When Y4C3 (I-43d) is calculated with r2SCAN, the mean atomic volume is 17.5 Å3/atom. We ran r2SCAN on Cs3MnO3 (cesium manganese oxide) (P-1) and found that its mean atomic volume is 23.6 Å3/atom. When Hg2CdTe2S (Cmc21) is calculated with r2SCAN+rVV10, the mean atomic volume is 31.2 Å3/atom. We ran r2SCAN on CoSnS (cobalt tin sulfide) (Pmn21) and found that its mean atomic volume is 16.6 Å3/atom. When V5CAs3 (P63/mcm) is calculated with r2SCAN, the mean atomic volume is 12.8 Å3/atom. When Ca2MoO4 (calcium molybdenum oxide) (Pbca) is calculated with r2SCAN+U, the mean atomic volume is 13.2 Å3/atom. We ran r2SCAN on Bi4Cu3V2O14 (bismuth copper vanadium oxide) (P-1) and found that its mean atomic volume is 13.4 Å3/atom. When it is measured, the volume is 13.40 Å³/atom (293 K, diffraction). We ran r2SCAN on CuSbF6 (Fm-3m) and found that its mean atomic volume is 16.4 Å3/atom. We ran r2SCAN on MgZnS2 (Pmc21) and found that its mean atomic volume is 21.1 Å3/atom. We ran r2SCAN on Cs4Cu3F10 (cesium copper fluoride) (C2) and found that its mean atomic volume is 18.3 Å3/atom. Experiment gives Cs4Cu3F10 (P-1) a volume of 18.43 Å³/atom (diffraction). We ran r2SCAN on NbV2C (Cmcm) and found that its mean atomic volume is 11.8 Å3/atom. We ran r2SCAN on Ruddlesden-Popper NaYTiO4 (Pbcm) and found that its mean atomic volume is 12.4 Å3/atom. When NbAs (niobium arsenide) (I41md) is calculated with r2SCAN, the mean atomic volume is 17.6 Å3/atom. Experiment gives it a volume of 17.39 Å³/atom (diffraction). When VSe3 (vanadium selenide) (P21/m) is calculated with r2SCAN+rVV10, the mean atomic volume is 21.8 Å3/atom. When BaBe(PO4)F (Cc) is calculated with r2SCAN, the mean atomic volume is 12.4 Å3/atom. Measurements on BaBe(PO4)F (P1) find a volume of 12.49 Å³/atom (diffraction). When BaCaFe4O7 (barium calcium iron oxide) (Cc) is calculated with r2SCAN+U, the mean atomic volume is 14.0 Å3/atom. We ran r2SCAN+rVV10 on KAg2TaSe4 (potassium silver tantalum selenide) (Ama2) and found that its mean atomic volume is 29.1 Å3/atom. We ran r2SCAN on Ca2WO5 (calcium tungsten oxide) (C2) and found that its mean atomic volume is 15.0 Å3/atom. We ran r2SCAN+rVV10 on Pd(NO3)2 (P21/c) and found that its mean atomic volume is 11.7 Å3/atom. When Ba2SiSe2S2 (P21/m) is calculated with r2SCAN+rVV10, the mean atomic volume is 28.3 Å3/atom. When BaY2PtO5 (barium yttrium platinum oxide) (P4/mbm) is calculated with r2SCAN, the mean atomic volume is 14.0 Å3/atom. We ran r2SCAN on Sr3ErRhO6 (strontium erbium rhodium oxide) (R-3c) and found that its mean atomic volume is 14.1 Å3/atom. When Ba2IrO6 (barium iridium oxide) (P63mc) is calculated with r2SCAN, the mean atomic volume is 14.7 Å3/atom. We ran r2SCAN on Sc2Ti2O7 (scandium titanium oxide) (C2/m) and found that its mean atomic volume is 13.1 Å3/atom.